We ran MACE-MPA-0 (machine-learned potential) on GaInNSb (No. 25) (remark: doubtful: it relaxed to a cell whose proportions differ from the given one's by over 8%; without LO-TO splitting) and found that its highest phonon wavenumber at q = 0 (without LO–TO splitting) is 441 cm⁻¹. We ran DFT-PBEsol on the scandium indium aluminum nitride ScInAlN3 (No. 107) (-1% [110] uniaxial strain) and found that its unit-cell parameter a is 3.141 Å, its c is 13.18 Å, its D_calc is 5.843 g cm⁻³, its average nearest-neighbor distance is 2.084 Å, its shortest N–neighbor distance in the first coordination shell is 2.041 Å and its first-shell N bond distance (max.) is 2.438 Å. When Hf3Nb2O10 (I4/mmm) (-2.4% biaxial strain in the (001) plane) is calculated with DFT-r2SCAN, the calculated electronic band gap is 0.00 eV. Experimentally, Pd3Fe (Pm-3m) has a formation enthalpy of -63.99 kJ/mol (high-temperature direct synthesis calorimetry). When Pd3Fe (I4/mmm) is calculated with DFT-PBE, the enthalpy of formation is -0.10 eV atom⁻¹. We ran DFT (LDA) on the lead aluminum bismuth oxide Pb2AlBiO6 (No. 123) and found that its average nearest-neighbor distance is 2.082 Å, its unit-cell parameter a is 4.009 Å, its c is 7.897 Å and its mean Bi-site bond distance (CN = 6) is 2.032 Å. We ran PBEsol+D3 on the zinc cadmium tin oxide ZnCdSn4O6 (No. 8) (-0.75% (010) biaxial strain) and found that its calculated direct gap E_g,dir is 1.367 eV. When an isolated sheet of GaInSSe (+2% uniaxial strain along the shortest lattice vector, other dimensions fixed) is calculated with DFT-PBE, the conduction-band effective mass is 0.20 mₑ. In the lab, OsSi (P213) shows a band gap of 0.34 eV (direct). When FeSi-type OsSi (No. 198) is calculated with PBE0@PBE, the calculated direct gap E_g,dir is 1.742 eV. We ran DFT-PBEsol on a sheet of NbSe2 and found that its E_vac − E_F is 5.58 eV. When ZnSiN2 (No. 156) is calculated with mBJ, the reciprocal of the direction-averaged inverse hole effective mass is 0.835 mₑ. When Co3Ti3GeSi2 (No. 189) is calculated with DFT-r2SCAN, the enthalpy of formation is -0.67 eV atom⁻¹. Experiment gives unstrained Si3N4 (P63/m) a volume of 10.39 Å³/atom (150 K, diffraction). We ran DFT-PBE on willemite-II Si3N4 (+1% (001) biaxial strain) and found that its mean atomic volume is 9.8 Å3/atom. When MgZn2O3 (P63mc) (at 3 GPa) is calculated with PET-OMat-S (machine-learned potential), the mean atomic volume is 12.1 Å3/atom. We ran DFT-PBE on the yttrium scandium aluminum nitride YScAl4N6 (No. 8) (-0.75% (001) biaxial strain) and found that its mean atomic volume is 10.2 Å3/atom. When the scandium niobium oxide ScNbO4 (No. 115) (using the YNbO4 cell parameters) is calculated with DFT-r2SCAN (remark: doubtful), the conduction-band effective mass is 0.68 mₑ. When scotlandite (PbSO3) is calculated with DFT-PBEsol, the conduction-band effective mass is 0.68 mₑ.